DFT results

Formula & Symmetry & System & Functional & Average volume per atom [Å^3/atom] & experiment \\
\hline
orthorhombic WMo & #67 & +3% biaxial strain in the (100) plane & r²SCAN & 16 & - \\
monoclinic Li6Hf2O7 & #15 & -1.5% biaxial strain in the (001) plane & GGA-PBE & 10 & - \\
trigonal CaMn2As2 & #164 & -2% biaxial strain in the (0001) plane & GGA-PBE & 20 & - \\
vacancy-ordered double perovskite Cs2HfCl6 & - & - & MACE-MPA-0 (machine-learned potential) & 35 & - \\
rhombohedral MgCdSnGeO6 & #146 & - & GGA-PBEsol & 11 & - \\
tetragonal Sc4Te & #114 & - & PET-OMat-S (machine-learned potential) & 25 & - \\
rhombohedral Nb2CN & #166 & - & AM05 & 11 & - \\
tetragonal CsSn2Cl5 & #140 & -1% biaxial strain in the (001) plane & GGA-PBE & 33 & unstrained CsSn2Cl5 (I4/mcm): volume = 30.91 Å³/atom (diffraction) \\